Calculated properties

optB88-vdW predicts that B2 RuGa [Pm-3m] has a volume per atom of 14.0 Å3/atom. Experiment gives RuGa (Pm-3m) a volume of 13.64 Å³/atom (diffraction).
GGA-PBEsol gives RuAgCu2 [P3m1] (remark: without LO-TO splitting) a highest Γ-point phonon frequency of 248 cm⁻¹.
PET-OMAD-S (machine-learned potential) predicts that CdSe [P63/mmc] has a θD^el of 158.0 K. As measured, CdSe (P63mc) has a Debye temperature of 181 K.
GGA-PBEsol gives ZrHf2C2N [P3m1] a volume per atom of 12.1 Å3/atom.
SevenNet-0 (machine-learned potential) gives AlGaP2 [P-4m2] a volume per atom of 20.9 Å3/atom.
GGA-PBEsol gives LaKS2 [R-3m] (under biaxial strain of +4.5% in the (0001) plane) a volume per atom of 29.6 Å3/atom. In experiments on unstrained LaKS2 (R-3m), the volume is 28.79 Å³/atom (300 K, diffraction).
PBE+D4 predicts that B2 AgMg has a volume per atom of 17.9 Å3/atom. When AgMg (Pm-3m) is measured, the volume is 16.85 Å³/atom (diffraction).
r²SCAN gives CoSc2 [I4/mcm] a density of states within about 0.2 eV of the Fermi energy of 1.092 states/eV per atom, a Drude plasma energy ħω_p averaged over directions of 3.276 eV, an in-plane Drude plasma frequency of 3.668 eV, a Drude plasma frequency for light polarized along c of 2.300 eV, a directionally averaged resistivity–mean free path product of 12.91 10⁻¹⁶ Ω m² and a (ρλ)_ab of 10.46 10⁻¹⁶ Ω m².
GGA-PBEsol predicts that Ga4P3As [P-4m2] has a static refractive index n(0) averaged over directions of 3.366.
PBE0@PBE gives Ga2InN3 [I-4m2] a calculated direct gap Eg,dir of 2.414 eV.
GGA-PBE predicts that bct In (pressure: 0.5 GPa) has a calculated E_gap of 0.00 eV. As measured, In (I4/mmm) at ambient pressure has a band gap of 0 eV (a metal, no gap).
GGA-PBEsol predicts that 3R-CaSi2 [R-3m] has a lattice parameter a of 3.810 Å, a unit-cell edge length c of 15.67 Å, a mass density of 2.435 g/cm3, a nearest-neighbor distance averaged over all atoms of 2.622 Å, a minimum first-shell distance around Ca of 3.059 Å and a distance from Ca to its farthest first-shell neighbor of 3.097 Å. Experimentally, CaSi2 (R-3m) has a = 3.825, c = 15.882 Å (3-layer polytype, powder X-ray diffraction). Experimentally, CaSi2 (C12, R-3m) has a density of 2.5 g/cm³.
r²SCAN gives hexagonal Na3Sb (under biaxial strain of -2% in the (0001) plane) an average electron effective mass of 0.13 m₀.
r²SCAN predicts that rhombohedral YOF [R-3m] (pressure: 10 GPa) (remark: without LO-TO splitting) has a highest Γ-point phonon frequency of 510 cm⁻¹.
GGA-PBEsol gives PbCa [P4/mmm] a mass density of 7.152 g/cm3, a nearest-neighbor distance averaged over all atoms of 3.383 Å, an avg. distance from Ca to its 12 NNs of 3.446 Å and an avg. distance from Pb to its 12 NNs of 3.446 Å.
GGA-PBEsol predicts that Heusler AlCu2Sc has a density of states within about 0.2 eV of the Fermi energy of 0.391 states/eV per atom, a Fermi velocity averaged over the Fermi surface of 5.618 10⁵ m/s, a GH of 53.15 GPa, a VRH Young's modulus of 138.7 GPa, an elastic stiffness coefficient c11 of 163.0 GPa and an elastic stiffness coefficient c12 of 95.82 GPa.
r²SCAN gives Pb2SnSe3 [I4/mmm] a volume per atom of 28.8 Å3/atom.
GGA-PBEsol predicts that WCo2Al [P4/mmm] has a mass density of 11.44 g/cm3, a nearest-neighbor distance averaged over all atoms of 2.475 Å, a lattice parameter a of 2.700 Å, a unit-cell edge length c of 6.548 Å and an average distance from the W site to its 12 nearest neighbors of 2.633 Å.
GGA-PBE predicts that IrMo [P-3m1] has a volume per atom of 15.2 Å3/atom. Measurements on IrMo (Pmma) find a volume of 14.64 Å³/atom (diffraction).
GGA-PBEsol predicts that CdGeN2 [R-3m] has a lowest zone-center optical phonon frequency (negative if imaginary) of 81.53 cm⁻¹.
GGA-PBEsol predicts that ZrSiC2 [R3m] ([0001] axis strained uniaxially by +1.5%) has an average electron effective mass of 0.49 m₀.
r²SCAN predicts that Lu [P63/mmc] has a (ρλ)_ab of 15.46 10⁻¹⁶ Ω m² and a ρ × λ parallel to the c axis of 5.978 10⁻¹⁶ Ω m².
r²SCAN predicts that Rh2BaP2 [I4/mmm] has a ρ × λ parallel to the c axis of 17.96 10⁻¹⁶ Ω m².
GGA-PBEsol predicts that Mg3Sb2 [P-3m1] (pressure: 4 GPa) (remark: doubtful: the gap is so narrow that the bands may be crossed or inverted) has a calculated direct gap Eg,dir of 1.200 eV.